Computed values

Compound & Symmetry & Case & Functional & Remark & Computed bandgap [eV] & experiment \\
\hline
tetragonal WOI4 & I4/m, tetragonal & - & HSE06 & without spin-orbit coupling & 0.14 & - \\
hexagonal tungsten ditelluride (WTe2) & P63/mmc, hexagonal & - & HSE06+D3 & - & 0.97 & WTe2 (Pmn21): band gap = 0.07 eV (nanostructure, 1 layer, micro-focus laser ARPES at 30-40 K) \\
trigonal SnBiAgSe3 & P3m1, trigonal & - & r²SCAN+rVV10 & without spin-orbit coupling & 0.27 & - \\
trigonal BiLa2NaSeS & P-3m1, trigonal & - & HSE06 & - & 0.61 & - \\
tetragonal ordered Hf0.5Zr0.5Cu & P4mm, tetragonal & - & r²SCAN & - & 0.00 & - \\
KNbTe2 & P63/mmc & - & HSE06 & - & 1.07 & - \\
monoclinic tantala (Ta2O5) & C2, monoclinic & - & r²SCAN+rVV10 & - & 2.81 & Ta2O5 (phase not stated): band gap = 4.1 eV (approximate value) \\
Pd7Au2O10 & I41 & - & r²SCAN & - & 0.00 & - \\
hexagonal Mn3Ta2Si & P63/mmc, hexagonal & - & r²SCAN & - & 0.00 & - \\
orthorhombic MnGeO4 & Pmn21, orthorhombic & - & HSEsol & - & 2.69 & - \\
Mg2GeSe3 & Imm2 & - & r²SCAN+rVV10 & - & 1.36 & - \\
tetragonal In4BaTe7 & P4/mbm, tetragonal & - & HSE06 & - & 0.49 & - \\
tetragonal gallium antimonate (GaSbO4) & P-421m, tetragonal & - & HSE06 & - & 3.09 & - \\
cubic CuLi2As & F-43m, cubic & - & HSE06 & - & 1.43 & - \\
rhombohedral PoS2 & R-3m, rhombohedral & - & DD-r²SCANH with spin-orbit coupling & - & 0.63 & - \\
tetragonal Sr3La2Al2O11 & I4/mmm, tetragonal & - & HSE06 & - & 4.27 & - \\
trigonal ordered RbNaSnSbBr0.5Cl0.5 & P-3m1, trigonal & - & HSE06+D3 & - & 1.68 & - \\
pyrochlore bismuth pyrotitanate & - & - & DD-r²SCANH with spin-orbit coupling & - & 3.54 & band gap = 3.0 eV \\
orthorhombic TaAgCs2Te4 & Fddd, orthorhombic & start: r²SCAN & GW (G₀W₀@r²SCAN) & - & 2.75 & - \\
AgIn2AlO5 & P-6m2 & - & HSE06 & - & 2.37 & - \\
monoclinic Pb2Tl2O3 & C2/c, monoclinic & - & r²SCAN & - & 1.57 & - \\
monoclinic FeLaGe2O7 & P21/c, monoclinic & - & r²SCAN+U & - & 2.96 & - \\
tetragonal tetraarsenic tetrasulfide (As4S4) & I-42m, tetragonal & - & DD-r²SCANH with spin-orbit coupling & - & 2.66 & As4S4 (realgar, P21/c): optical gap = 2.4 eV (photoconductivity) \\
orthorhombic ordered Hg0.5Cd0.5As2 & F222, orthorhombic & - & r²SCANh & - & 0.22 & - \\